Calculated properties

With PET-OMat-S (machine-learned potential), we obtain for Ta4Ru [I4/m] a bulk modulus K of 216 GPa.
Calculations on V5WRu4 [P4/mmm] with DFT (r2SCAN) yield a bulk modulus K of 269 GPa.
With DFT (r2SCAN), we obtain for Sc2PtGa [P4/mmm] (remark: doubtful: differences from other cells or methods may come from unequal k-meshes, smearings or other settings) a bulk modulus K of 110 GPa.
Calculations on W2CoPt4Cu [P4/mmm] with EAM (force field) yield a bulk modulus K of 231 GPa.
With rVV10, we obtain for TiReS3Se [R3m] a bulk modulus K of 52 GPa.
Calculations on Hf7AlN2 [Fm-3m] with BEEF-vdW yield a bulk modulus K of 154 GPa.
Calculations on Pb3SeTe2 [P-3m1] with DFT (r2SCAN) yield a bulk modulus K of 45 GPa.
Calculations on ordered InP0.25Sb0.75 [I-42m] (cell parameters taken from In4AsSb3) with DFT (r2SCAN) yield a bulk modulus K of 43 GPa.
Calculations on Be3HgTe4 [P-43m] with GFN1-xTB (tight binding) yield a bulk modulus K of 77 GPa.
Calculations on CsTlHg2Sb2 [P-3m1] with MACE-MPA-0+D3(BJ) (machine-learned potential) yield a bulk modulus K of 21 GPa.
Calculations on Sc4MgZnGa2 [P4/mmm] with SevenNet-0 (machine-learned potential) yield a bulk modulus K of 72 GPa.
With DFT (PBEsol), we obtain for Nb3MoAl2B2 [P3m1] a bulk modulus K of 169 GPa.
Calculations on CdMoIr2 [P4/mmm] with PET-MAD-S 1.6 (machine-learned potential) yield a bulk modulus K of 197 GPa.
Calculations on Ga7N2P5 [I-4m2] with PET-OMat-S (machine-learned potential) yield a bulk modulus K of 90 GPa.
With PET-OMat-S (machine-learned potential), we obtain for Sc3Au2In [P4/mmm] a bulk modulus K of 85 GPa.
With optPBE-vdW, we obtain for Be4OsGe [F-43m] (cell parameters taken from Be4FeGe) a bulk modulus K of 243 GPa.
Experimentally, NpTe (Fm-3m) has a bulk modulus of 62 GPa. With PET-OMat-S (machine-learned potential), we obtain for rocksalt NpTe a bulk modulus K of 59 GPa.
With PET-OMAD-S (machine-learned potential), we obtain for NbVO5 [Cc] a bulk modulus K of 105 GPa.
Calculations on Ag2SrCaMg2Si2N6 [C2] with MACE-MPA-0+D3(BJ) (machine-learned potential) yield a bulk modulus K of 121 GPa.
With MACE-MPA-0 (machine-learned potential), we obtain for Fe4PtPd [F-43m] a bulk modulus K of 169 GPa.
Calculations on FeO4 [I-42m] with HSE06+D3 yield a bulk modulus K of 5 GPa.
Calculations on PdFeO2 [R-3m] with PET-OMat-S (machine-learned potential) yield a bulk modulus K of 147 GPa.
Calculations on YPS [Pnma] with PET-OMAD-S (machine-learned potential) yield a bulk modulus K of 88 GPa.
Calculations on Pt2ZnSi2 [C2/m] with DFT (r2SCAN) yield a bulk modulus K of 160 GPa.